AgPb2ClBr4 [No. 12] by HSE06 => computed widest gap in the density of states around EF 3.060 eV, computed occupied-unoccupied gap 3.060 eV
LiLa2FeO6 [No. 148], bromine-for-iron substitution, 1 in 4 by EV93 (remark: not the ground state; doubtful) => computed widest gap in the density of states around EF 0.350 eV
BaAg2Te2 [No. 62] by vdW-DF3-opt2 => computed widest gap in the density of states around EF 0.621 eV, computed occupied-unoccupied gap 0.621 eV
SrWO4 [No. 15], silver-for-strontium substitution, 1 in 4 by r2SCAN => computed widest gap in the density of states around EF 3.722 eV, computed occupied-unoccupied gap 0.390 eV
Y2CI2 [No. 166], neutral yttrium monovacancy, 35-atom cell by HSE06+D3(BJ) (remark: doubtful) => computed widest gap in the density of states around EF 0.589 eV
Y4Al4O11 [No. 6] by HSE06 => computed widest gap in the density of states around EF 2.981 eV, computed occupied-unoccupied gap 2.860 eV
W3MoSSe7 [No. 6], neutral selenium monovacancy (site 3 of 7), 24-atom cell by rVV10 => computed widest gap in the density of states around EF 0.580 eV, computed occupied-unoccupied gap 0.580 eV
Cd4Zn3S4Se3 [No. 160], neutral zinc interstitial, 42-atom cell by optB88-vdW => computed widest gap in the density of states around EF 0.216 eV, computed occupied-unoccupied gap 0.211 eV
3R-YCuO2 by DD-RSH-CAM => computed widest gap in the density of states around EF 4.969 eV, computed occupied-unoccupied gap 4.969 eV [experimental value: YCuO2 (phase not stated): optical gap = 3.5 eV]
TeO3 [R-3c] by HSE06 => computed widest gap in the density of states around EF 3.013 eV, computed occupied-unoccupied gap 3.013 eV [experimental value: band gap = 3.25 eV (VF3-type rhombohedral (phase I, beta-TeO3), powder)]
K2MgC2O6 [No. 166], neutral carbon monovacancy, 33-atom cell by HSE06 (remark: doubtful) => computed widest gap in the density of states around EF 2.450 eV
Ag3SbS2Se2 [No. 5], tellurium-for-sulfur substitution, 1 in 8 by r2SCANh (remark: doubtful) => computed widest gap in the density of states around EF 0.732 eV